First-principles data

Sn3SiO8 (space group I-42m) by vdW-DF2 => enthalpy of formation -1.9 eV/atom
CdAg3 (space group Pm-3m) by PBEsol => enthalpy of formation -0.1 eV/atom
orthorhombic AlIn₇P₈ (space group #25) by PBEsol => enthalpy of formation 0.1 eV/atom
Ga3AlN3P (space group Pm) by PET-MAD-S 1.6 (machine-learned potential) => enthalpy of formation -0.6 eV/atom
tetragonal BaGe₂Mn₂ (space group #139), biaxially strained by +1% in the (001) plane by PBEsol => net magnetic moment μ 0.8 μ_B/atom
monoclinic ferrous pyrophosphate (space group #12), +0.5% [010] uniaxial strain by GW (G0W0 from r²SCAN) (remark: doubtful: this method may have relaxed the cell to another structure than the given one) => computed electronic band gap 2.7 eV
trigonal zinc sulphide (space group #156), under an applied pressure of 4 GPa by HSE06 => computed lowest direct bandgap 3.511 eV; vs expt.: ZnS (sphalerite, F-43m) at ambient pressure: band gap 3.54 eV (298 K)
tetragonal BeLi₂Se₄Sn (space group #82), under an applied pressure of 0.5 GPa by rev-vdW-DF2 => cell volume per atom 23 A^3/atom
AlB4NP4 (space group R3m) by HSE06 => computed electronic band gap 0.0 eV
tetragonal Co₈Cu (space group #139) by PET-OMat-S (machine-learned potential) => softest optical mode frequency at q = 0 (negative if unstable) 152.9 cm⁻¹
tetragonal Al₃Co₆Hf₂Mo (space group #123), +3.6% (001) biaxial strain, out-of-plane dimension fixed by PBEsol (remark: doubtful) => total energy per atom referenced to zero strain 38.30 meV per atom
Ag2PbSiO4 (space group I-4), at 12 GPa by GW (G0W0 from PBEsol) => computed lowest direct bandgap 2.183 eV
monoclinic sodium azide (space group #12) by r²SCANh => computed electronic band gap 5.1 eV
trigonal Bi₄InSe₇ (space group #164), biaxially strained by -1% in the (0001) plane by r²SCAN+rVV10 => total energy per atom referenced to zero strain 0.944 meV per atom, direction-averaged in-plane stress σip (positive for tension) -0.622 GPa
rhombohedral La₂NiO₁₂Sr₂W₂ (space group #166) by TASK => largest local magnetic moment (spin contribution) 1.673 μB; vs expt.: La2NiO12Sr2W2 (R-3): ordered moment 1.84 μB (for Ni, 1.7 K, neutron powder diffraction)
rhombohedral AlBaCoZn (space group #160), biaxially strained by +3% in the (112̄0) plane by r2SCAN => DOS within ~0.2 eV of EF 0.763 states/eV per atom, Fermi velocity averaged over the Fermi surface 3.282 10⁵ m/s, direction-averaged in-plane stress σip (positive for tension) 2.982 GPa
orthorhombic AuBiCs₂ (space group #63) by r2SCAN => computed electronic band gap 1.1 eV
tetragonal bismuth oxytelluride (space group #139), +0.5% [110] uniaxial strain by HSE06 => computed lowest direct bandgap 1.677 eV
trigonal Ag₂Ga₂ScSr (space group #164), +1.5% [0001] uniaxial strain by HSE06 => cell volume per atom 23 A^3/atom
monoclinic MoO₆SnZr (space group #8) by PET-OMat-S (machine-learned potential) (remark: doubtful: it relaxed to a cell whose proportions differ from the given one's by over 8%) => cell volume per atom 12 A^3/atom
Pb2Hg2SeTe3 (space group P-4m2) by MS1 => harmonic average of the effective mass of holes over crystal directions 0.406 m0
C3BrN (space group P21/m) by rev-vdW-DF2 => conduction-band effective mass 0.99 m0
orthorhombic Au₂Ca₂Mg (space group #71) by HSE06 => cell volume per atom 25 A^3/atom
orthorhombic PRh₃Sr₄ (space group #25) by HSE06 => DOS within ~0.2 eV of EF 0.316 states/eV per atom